Computed values

Crystal  Symmetry  Case  Functional  Remark  Result  observed
ScSn  Cmcm  -  DFT-PBEsol  -  minimum optical phonon frequency ω_min at the Γ point (imaginary modes negative) 70.77 cm^-1  -
TaTiN  P31m  -  PBEsol+SOC  doubtful: it includes the strain energy of another functional's geometry  ΔE_f -1.3 eV/atom  -
Ti2ZnSi  P4/mmm  -  DFT (LDA)  -  volume per atom 14 A^3/atom  -
InAl2  R-3m  -  r2SCAN+SOC  doubtful  mean Fermi velocity ⟨v_F⟩ 11.03 10⁵ m/s  -
K2Cd2OSe2  C2/m  -1.5% biaxial strain in the (010) plane  DFT-HSE06  -  a-axis lattice constant 12.96 Å; unit-cell parameter b 4.268 Å; c lattice constant 7.498 Å; mass density 4.475 g/cc; mean nearest-neighbour distance 2.480 Å; minimum distance from O to its nearest neighbors 2.101 Å  -
SrMg2Sn2  I4/mmm  uniaxial [110] strain of -1.2%  MACE-MPA-0 (machine-learned potential)  without LO-TO splitting  top zone-centre optical mode 229 cm^-1  -
NbCd2Ag  P4/mmm  -  PET-OMAD-S (machine-learned potential)  -  bulk modulus B 108 GPa  -
TaSbV2O10  Amm2  -  TASK  -  m_e* 2.29 m0  -
CdTlAs3O6  R3  -  DFT-PBEsol  without LO-TO splitting  top zone-centre optical mode 781 cm^-1  -
Hf2CN4  P-3m1  -  HLE17  -  m_h* (harmonic average over directions) 1.546 m0  -
Ba2Pt2Zn  R-3m  same cell size and shape as Ba2Rh2Zn  DFT-PBEsol  -  minimum optical phonon frequency ω_min at the Γ point (imaginary modes negative) 45.32 cm^-1  -
ScTlGeBr6  P312  -  DFT-r2SCAN  without LO-TO splitting  top zone-centre optical mode 242 cm^-1  -
HfNbMoN3  P312  -  r2SCAN+rVV10  -  volume per atom 11 A^3/atom  -
Sr4As  Pm-3m  -  LAK  -  ΔE_f -0.5 eV/atom  -
Mg2Cd3ZnO6  C2  -  DFT-PBEsol  doubtful  static dielectric constant 8  -
tetragonal AGS  -  uniaxial [001] strain of -1.5%  DFT-r2SCAN  -  volume per atom 21 A^3/atom  unstrained AgGaS2 (I-42d): volume 21.15 Å³/atom (diffraction)
mercury diiodide  Cmc2_1  P = 0.5 GPa  r2SCAN+D3(BJ)  without LO-TO splitting  top zone-centre optical mode 195 cm^-1  HgI2 (red, P42/nmc) at ambient pressure: highest zone-centre phonon 144 cm⁻¹ (single crystal, B1g mode; some weaker modes not observed, Raman)
La3YS6  P3m1  -1% biaxial strain parallel to (11-20)  DFT-r2SCAN  -  minimum optical phonon frequency ω_min at the Γ point (imaginary modes negative) 54.36 cm^-1; average electronic part of the relative permittivity 6.304; directionally averaged long-wavelength refractive index 2.511  -
Cu2ZnGeSe2Te2  Fmm2  -  DFT-PBEsol  -  electronic density of states near the Fermi level (within about 0.2 eV) 0.117 states/eV per atom; Hill-averaged shear modulus G_H 25.67 GPa; VRH-averaged elastic modulus E 67.67 GPa; VRH Poisson's ratio 0.318; longitudinal sound velocity v_l (polycrystalline) 4.044 km s⁻¹; polycrystalline shear wave velocity 2.089 km s⁻¹  -
MoPt3  P6_3/mmc  -  DFT-PBEsol  -  electronic density of states near the Fermi level (within about 0.4 eV) 0.812 states/eV per atom  -
Ga2PAs  P2_1/m  -  MS2  -  calculated E_g (direct) 0.766 eV  GaP0.5As0.5 (alloy, F-43m): smallest direct gap 2.04 eV (polycrystal, 1e+17 carriers per cm³, 300 K, electroreflectance)
VInBiF6  P3  -  DFT-PBEsol  -  magnetization M 0.3 μ_B/atom  -
In5As4P  Imm2  -  DFT-HSE06  -  ΔE_f -0.4 eV/atom  -
HfZrMn4  F-43m  uniaxial [110] strain of -1%  AM05  -  electronic density of states near the Fermi level (within about 0.2 eV) 1.097 states/eV per atom; spin polarization P close to the Fermi level 36.39 %; largest local magnetic moment (spin contribution) 0.853 μ_B  -
Mg2Cd2S3Te  Cmmm  -  PBEsol+D3(BJ)  -  electronic density of states near the Fermi level (within about 0.2 eV) 0.095 states/eV per atom  -
YSc2AlN4  R3m  -  EV93  -  m_e* 0.29 m0  -
calcium metagermanate perovskite  Pnma  -  DFT-r2SCAN  -  static dielectric constant 18  static permittivity 25 (perovskite, approximate, decompressed high-pressure phase, infrared reflectivity)
Y2Ni2Ga  Immm  +1.5% biaxial strain parallel to (001)  DFT-PBEsol  -  electronic density of states near the Fermi level (within about 0.2 eV) 0.691 states/eV per atom; ΔE vs. the undeformed cell 3.932 meV/atom; average in-plane stress (tensile positive) 2.325 GPa  -
Au2In2BiSb  P-4m2  +2% biaxial strain parallel to (001)  PET-OMat-S (machine-learned potential)  -  ΔE vs. the undeformed cell 4.004 meV/atom; average in-plane stress (tensile positive) 1.187 GPa  -
mercury oxide  R3m  -  DFT-PBEsol  -  ΔE_f -0.2 eV/atom  HgO (yellow, orthorhombic, Pnma): formation enthalpy -90.83 kJ/mol (298 K)
Cd3HgSn4S4  Cm  uniaxial [001] strain of +2%  r2SCAN-L  -  electronic density of states near the Fermi level (within about 0.4 eV) 0.212 states/eV per atom  -
rhombohedral boron nitride  -  uniaxial [11-20] strain of -2%  GFN1-xTB (tight binding)  -  volume per atom 9 A^3/atom  unstrained BN (F-43m): volume 5.91 Å³/atom (diffraction)